First-principles data

Compound & Symmetry & System & Theory & Result & experiment \\
\hline
Bi$_{2}$HgO$_{4}$ & C2/m, #12 & - & r2SCAN+rVV10 & enthalpy of formation -1.08 eV/atom & - \\
Sc$_{4}$In$_{2}$O$_{9}$ & P-3c1, #165 & wavelength: 213, thickness: 1200, diameter: 40, bias: 3, gap: HSE06, bands: semilocal & a photodiode's simulation (drift-diffusion, with HSE06's gap and AMSET on r2SCAN's bands) & photodiode f$_{3dB}$ 14.02 GHz; quantum efficiency η at λ = 213 nm 100 %; efficiency-bandwidth product 14.02 GHz; J$_{sat}$ 3322.9 A/cm² & - \\
AgCu2TaTe4 & P-42m & temperature: 300 & Boltzmann equation in r2SCAN+rVV10 & directionally averaged lattice thermal conductivity κ$_{L}$ at 300 K from the r2SCAN phonon BTE 3.73 W/(m K); lowest directional κ$_{L}$ at 300 K (r2SCAN, phonon BTE) 2.71 W/(m K); ratio of largest to smallest principal lattice thermal conductivity at 300 K from the phonon Boltzmann equation at the r²SCAN level 1.56; r2SCAN BTE mode-averaged phonon linewidth normalized by frequency at 300 K 1.40 %; r2SCAN BTE coherent share of κ$_{lat}$ at 300 K 1.17 % & - \\
ZrBe$_{2}$ & P6/mmm, #191 & compare: mixture & RPBE & V$_{0}$ (RPBE) 13.89 Å³ per atom; RPBE enthalpy of formation ΔH$_{f}$ at 0 K -0.175 eV/atom & - \\
Cs2Sn2O3 & R-3m & - & r²SCAN & volume per atom 26.2 Å³ per atom & Cs2Sn2O3 (Pnma): volume 26.63 Å³/atom (diffraction) \\
Au$_{3}$NbTe$_{4}$ & P-43m, #215 & temperature: 300, mass of: Nb, mass: 180.9 & Boltzmann equation in r2SCAN+rVV10, with Nb's mass set to 180.9 & orientation-averaged phonon thermal conductivity at 300 K from the Boltzmann transport equation using r²SCAN and a modified mass for one element 2.47 W/(m K); largest eigenvalue of κ$_{lat}$ (r2SCAN, phonon BTE, T = 300 K, one element's mass altered) 2.47 W/(m K); r2SCAN BTE phonon thermal conductivity κ$_{ph}$ in the direction of poorest heat conduction at 300 K, with one element assigned a different mass 2.47 W/(m K); r2SCAN-BTE phonon thermal conductivity anisotropy factor (highest/lowest direction) at 300 K after changing the atomic mass of one element 1.00; r2SCAN BTE isotope-pure κ$_{ph}$ at T = 300 K, averaged over directions, with one element assigned a different mass 2.47 W/(m K); mean relative phonon linewidth at 300 K (BTE, r2SCAN, one element's mass changed) 1.99 % & - \\
Hf$_{2}$TaAl(001) slab & Cmcm, #63 & - & r²SCAN & work function φ 4.36 eV & - \\
Cs$_{2}$CdSiSe$_{4}$ & C2/c, #15 & - & HSE & calculated electronic band gap 2.59 eV & - \\
SrWO$_{4}$ & Ia-3d, #230 & - & r2SCAN+U & net magnetization 0.00 μB/atom & - \\
AlTi$_{2}$Nb$_{2}$N$_{5}$(110) slab & I4/mmm, #139 & - & r²SCAN & surface energy σ 1.39 J/m2 & - \\
PbCoGeO$_{4}$ & P2$_{1}$, #4 & - & r2SCAN+U & elastic shear modulus 23 GPa; modulus of elasticity in tension 61 GPa & - \\
MgGeAs$_{2}$(010) slab & Pna2$_{1}$, #33 & - & r²SCAN & ionization potential 5.34 eV & - \\